DFT results

Ge5SiN8 (R-3m) was studied in PET-MAD-S 1.6+D3(BJ) (machine-learned potential), where its volume equals 9.5 Å³ per atom.

Within PET-MAD-S 1.6 (machine-learned potential), the palladium gold indium antimonide PdAu2In2Sb (P-4m2, tetragonal) is found to have a volume of 22.5 Å³ per atom.

TiRh intermetallic (P4/mmm, tetragonal) (-2% biaxial strain in the (110) plane) was studied in PBE, where its volume equals 14.7 Å³ per atom. In the lab, unstrained TiRh (P4/mmm) shows a volume of 14.95 Å³/atom (diffraction).

Si3GeO8 (Immm, orthorhombic) was studied in rigid-ion Morse (force field), where its volume equals 8.6 Å³ per atom.

the bismuth scandium oxide BiScO3 (R3m, rhombohedral) was studied in PET-OMat-S (machine-learned potential), where its volume equals 15.1 Å³ per atom. As measured, BiScO3 (C2) has a volume of 13.73 Å³/atom (diffraction).

Ti2RuCu (P4mm) was studied in PBE, where its volume equals 14.7 Å³ per atom.

the lead niobium tin oxide Pb2NbSnO6 (I4/m, tetragonal) was studied in r2SCAN, where its volume equals 13.6 Å³ per atom.

WVS2Te2 (P-6m2, hexagonal) was studied in r²SCAN+rVV10, where its volume equals 21.4 Å³ per atom.

ScAl3O6 (R3) (-1% biaxial strain in the (0001) plane) was studied in LDA, where its volume equals 8.9 Å³ per atom.

Within PBE, the manganese nickel germanide Mn3Ni9Ge4 (P4/mmm, tetragonal) is found to have a volume of 11.9 Å³ per atom.

the indium silver oxide In3Ag5O4 (C2/m, monoclinic) was studied in r2SCAN, where its volume equals 19.2 Å³ per atom.

Within r2SCAN, W3GeSi5 (Cm, monoclinic) (+3% uniaxial strain along [010]) is found to have a volume of 14.0 Å³ per atom.